Calculated properties

When WMoS2Se2 (Pm) is calculated with GFN1-xTB (tight binding), the lowest optical phonon at the zone centre (negative if imaginary) is 21.51 cm⁻¹. When NbRu2Al (Fm-3m) is calculated with PBE, the formation energy is -0.7 eV/atom. We ran GW (G0W0 from LDA) on HfZrO4 (P-4m2) (+2% strain applied along the [001] axis) and found that its computed band gap is 6.1 eV. We ran MACE-MPA-0 (machine-learned potential) on Co4IrSi10 (C2/m) and found that its formation energy is -0.5 eV/atom. When CsCd13 (Fm-3c) is calculated with PBEsol, the volume is 23 Å³/atom. When NbMo (Cmmm) is calculated with MACE-MPA-0 (machine-learned potential), the volume is 17 Å³/atom. When Co4Ge7Si (C2) (+1.5% strain applied along the [100] axis) is calculated with RPBE, the density of states within about 0.4 eV of the Fermi level is 0.421 states/eV per atom. When PbCd2Te3 (Imm2) is calculated with SevenNet-l3i5 (machine-learned potential), the volume is 40 Å³/atom. We ran r2SCAN on CsCl-type LiAg (Pm-3m) and found that its density is 6.180 g/cm³, its mean distance to the nearest neighbour is 2.716 Å, its lattice constant a is 3.136 Å and its mean distance from the Li site to its 8 nearest neighbours is 2.716 Å. In experiments on it, the density is 5.99 g/cm³ (CsCl type) and a = 3.168 Å (X-ray diffraction). When SrHF (F-43m) (+1.5% isotropic strain within the (001) plane) is calculated with LAK, the energy relative to the unstrained cell is 2.157 meV/atom and the mean in-plane stress, positive in tension is 1.633 GPa. When ReRu3 (P63/mmc) (+2.25% isotropic strain within the (10-10) plane) is calculated with PET-OMAD-S (machine-learned potential), the volume is 14 Å³/atom. We ran PBEsol on SiSn (F-43m) (remark: doubtful: it includes the strain energy of another functional's geometry) and found that its formation energy is 0.1 eV/atom. When Mg4CuGaO6 (P2/m) (under 4 GPa) is calculated with PBEsol, the longest distance from Ga to its first shell of neighbours is 1.902 Å and the change in volume is -2.702 %. We ran LDA on CsGaS2-mC16 (C2/c) (-1.2% biaxial strain in the (001) plane) (remark: doubtful: it includes the strain energy of another functional's geometry) and found that its energy relative to the unstrained cell is -6.214 meV/atom. We ran PET-OMat-S (machine-learned potential) on CdGeN2 (P3m1) (remark: without LO-TO splitting) and found that its highest zone-center phonon is 794 cm-1. When SrBaRhO4 (I4mm) (+2.4% isotropic strain within the (001) plane) is calculated with PBEsol, the strain normal to the (001) plane is -1.491 %.